DFT results

1. monoclinic Hf1 Pt2 S2 Se4 (Cm): HSE06+D3 mean atomic volume 22.0 Å^3/atom
2. cubic Cd1 Pd2 Zn1 (Fm-3m): rMS-RPBEl mean atomic volume 15.7 Å^3/atom
3. In3Ga3P2As4 (P3m1): DFT-PBEsol mean atomic volume 24.5 Å^3/atom
4. trigonal Ag2 Sr1 Te2 (P-3m1): DFT-PBEsol mean atomic volume 28.0 Å^3/atom
5. orthorhombic Ba1 O3 Sr3 (Imm2), (001) plane strained biaxially by +1%: DFT-PBEsol mean atomic volume 27.1 Å^3/atom
6. monoclinic Cd1 Mg3 S3 Se3 Zn2 (Cm): DFT-r2SCAN mean atomic volume 23.6 Å^3/atom
7. orthorhombic Mn1 Ni2 (Cmcm): MEAM (force field) (remark: not the ground state) mean atomic volume 11.5 Å^3/atom
8. orthorhombic C2 Si7 Sn1 (Imm2): GFN1-xTB (tight binding) (remark: doubtful: it relaxed to a cell whose proportions differ from the given one's by over 8%) mean atomic volume 16.2 Å^3/atom
9. rhombohedral Au3 Nb1 Se3 Te1 (R3m): DFT-r2SCAN mean atomic volume 28.5 Å^3/atom
10. tetragonal Al2 Pt1 Ru1 (P4/mmm): vdW-DF2 mean atomic volume 14.8 Å^3/atom
11. CsSrBi (P4/nmm), at 1 GPa: PET-OMat-S (machine-learned potential) mean atomic volume 48.2 Å^3/atom
12. tetragonal Al1 C2 Nb1 (P4/mmm): DFT (LDA) mean atomic volume 10.3 Å^3/atom
13. orthorhombic Fe2 In1 Y2 (Cmmm): r²SCAN+rVV10 mean atomic volume 20.5 Å^3/atom
14. tetragonal Co1 Li1 Rb1 Se2 (I-4m2): SevenNet-0 (machine-learned potential) (remark: not the ground state) mean atomic volume 23.8 Å^3/atom
15. orthorhombic Fe1 La1 O3 (Imma), (001) plane strained biaxially by -1.6%: SevenNet-l3i5 (machine-learned potential) mean atomic volume 12.3 Å^3/atom [measured: unstrained Fe1 La1 O3 (Pnma): volume = 12.14 Å³/atom (275 K, diffraction)]
16. rhombohedral Cd2 Pb3 S3 Te2 (R3m): PET-MAD-S 1.6 (machine-learned potential) mean atomic volume 27.1 Å^3/atom